DFT results

## Bi₄GeTe₇ in P-3m1, No. 164
optB88-vdW results
lattice parameter a: 4.418 Å
lattice parameter c: 24.320 Å
measured: a = 4.356, c = 23.928 Å (trigonal, XRD)

## Gd₅Si₃ in P6₃/mcm, No. 193
r2SCAN+D4 results
lattice parameter a: 8.591 Å
lattice parameter c: 6.335 Å
measured: a = 8.51 Å

## NbAu2 in P6/mmm
PBE+D3 results
lattice parameter a: 4.633 Å
lattice parameter c: 2.732 Å
measured: a = 4.63, c = 2.73 Å (diffraction)

## aragonite-type strontium carbonate
HSE06+D3 results
lattice parameter a: 5.965 Å
unit-cell edge length b: 5.082 Å
lattice parameter c: 8.357 Å
measured: a = 5.11 Å (oP20, on the paper's own axes)

## double perovskite Cs₂TlAgBr₆
revTPSS results
lattice parameter a: 11.158 Å
measured: a = 11.08 Å

## A15 Ti₃Ir
DFT-r2SCAN results
lattice parameter a: 5.003 Å
measured: a = 5.008 Å (polycrystal, 295 K, powder XRD)

## pyrochlore ytterbium dititanate
r2SCAN+rVV10 results
lattice parameter a: 9.989 Å
measured: a = 10.091 Å (diffraction)

## hcp scandium in P6₃/mmc, No. 194
revTPSS results
lattice parameter a: 3.297 Å
lattice parameter c: 5.134 Å
measured: a = 3.309, c = 5.256 Å (hcp)

## zinc chromite (ZnCr₂O₄) in Fd-3m, No. 227
DFT-PBE results
lattice parameter a: 8.386 Å
measured: a = 8.329 Å (normal spinel, 298 K, powder X-ray diffraction)

## Ba3GeS5 in Pnma
r2SCAN-L results
lattice parameter a: 12.080 Å
unit-cell edge length b: 9.572 Å
lattice parameter c: 8.639 Å
measured: a = 12.053, b = 9.55, c = 8.598 Å (296 K, diffraction, on the paper's own axes)

## grossite (monocalcium dialuminate)
rev-vdW-DF2 results
lattice parameter a: 12.877 Å
unit-cell edge length b: 8.920 Å
lattice parameter c: 5.471 Å
crystallographic angle β: 106.08 °
measured: a = 12.894, b = 8.89, c = 5.449 Å (powder, X-ray diffraction, on the paper's own axes)

## Sr₂CuO₂Br₂ in I4/mmm, No. 139
PBE+D3 results
lattice parameter a: 3.982 Å
lattice parameter c: 17.159 Å
measured: a = 3.991, c = 17.136 Å (single crystal, single-crystal X-ray diffraction)

## Ti2Ga in P63/mmc
r2SCAN+D3 results
lattice parameter a: 4.489 Å
lattice parameter c: 5.420 Å
measured: a = 4.51, c = 5.5 Å (Ni2In type, approximate composition, X-ray diffraction)

## orthorhombic dibarium silicate
DFT-r2SCAN results
lattice parameter a: 7.551 Å
unit-cell edge length b: 5.819 Å
lattice parameter c: 10.277 Å
measured: a = 7.513, b = 5.772, c = 10.225 Å (diffraction, on the paper's own axes)

## ScRh₃ in Pm-3m, No. 221
DFT-PBEsol results
lattice parameter a: 3.872 Å
measured: a = 3.909 Å (diffraction)

## ScOs₂ in P6₃/mmc, No. 194
vdW-DF2 results
lattice parameter a: 5.328 Å
lattice parameter c: 8.708 Å
measured: a = 5.179, c = 8.484 Å (C14)

## spinel CoCr2O4 in Fd-3m
r2SCAN+U results
lattice parameter a: 8.351 Å
measured: a = 8.333 Å (cubic normal spinel, 300 K, powder XRD)

## Tl₄Nb₂S₁₁ in P-1, No. 2
revPBE results
remark: it relaxed far from the starting structure
lattice parameter a: 8.859 Å
unit-cell edge length b: 9.892 Å
lattice parameter c: 13.838 Å
α: 74.05 °
crystallographic angle β: 87.89 °
γ: 83.84 °

## Pd₂ZrGa in Fm-3m, No. 225
RPBE results
lattice parameter a: 6.508 Å
measured: a = 6.375 Å (polycrystal, powder XRD)

## ZnB₁₂O₁₄(OH)₁₀ in P2₁/c, No. 14
vdW-DF-cx results
lattice parameter a: 11.498 Å
unit-cell edge length b: 8.594 Å
lattice parameter c: 8.678 Å
crystallographic angle β: 102.42 °

## Ba₂GdInTe₅ in Cmc2₁, No. 36
DFT-PBEsol results
lattice parameter a: 4.527 Å
unit-cell edge length b: 20.032 Å
lattice parameter c: 13.927 Å
measured: a = 4.501, b = 20.064, c = 14.078 Å (153 K, diffraction, on the paper's own axes)

## K2Sn2S5 in C2/c
r2SCANh results
lattice parameter a: 11.125 Å
unit-cell edge length b: 7.833 Å
lattice parameter c: 11.635 Å
crystallographic angle β: 108.36 °

## RuGa₂ in Fddd, No. 70
rev-vdW-DF2 results
lattice parameter a: 4.761 Å
unit-cell edge length b: 8.235 Å
lattice parameter c: 8.722 Å
measured: a = 8.19, c = 8.712 Å (orthorhombic TiSi2 type, ceramic, powder XRD, on the paper's own axes)

## AsI3 in R-3
DFT-PBEsol results
remark: it relaxed far from the starting structure
lattice parameter a: 7.080 Å
lattice parameter c: 20.170 Å
measured: a = 7.193, c = 21.372 Å

## Na2Ti3O7 in P21/m
DFT-HSE06 results
lattice parameter a: 8.576 Å
unit-cell edge length b: 3.775 Å
lattice parameter c: 9.126 Å
crystallographic angle β: 101.64 °

## CaZn2N2 in P-3m1
r2SCAN+D4 results
lattice parameter a: 3.429 Å
lattice parameter c: 5.955 Å
measured: a = 3.464, c = 6.01 Å (powder X-ray diffraction)

## rhombohedral elemental bismuth in R-3m, No. 166
HSE06+D3 results
lattice parameter a: 4.457 Å
lattice parameter c: 11.524 Å
measured: a = 4.53, c = 11.8 Å (rhombohedral)

## Ni₂HfGa in Fm-3m, No. 225
vdW-DF2 results
lattice parameter a: 6.227 Å
measured: a = 6.045 Å (diffraction)

## iridium(IV) selenide (IrSe₂) in Pnma, No. 62
optB88-vdW results
lattice parameter a: 21.302 Å
unit-cell edge length b: 3.800 Å
lattice parameter c: 6.032 Å
measured: a = 20.94, b = 3.74, c = 5.93 Å (diffraction, on the paper's own axes)

## α-tin(II) oxide in P4/nmm, No. 129
vdW-DF2 results
lattice parameter a: 3.960 Å
lattice parameter c: 5.512 Å
measured: a = 3.793 Å (litharge type (B10))

## ScMn₂ Laves phase
optB86b-vdW results
lattice parameter a: 4.841 Å
lattice parameter c: 8.045 Å
measured: a = 5.03, c = 8.19 Å (MgZn2 type (C14))

## BaFeF₄ in Cmc2₁, No. 36
r2SCANh results
lattice parameter a: 4.280 Å
unit-cell edge length b: 14.831 Å
lattice parameter c: 5.701 Å
measured: a = 4.24 Å (on the paper's own axes)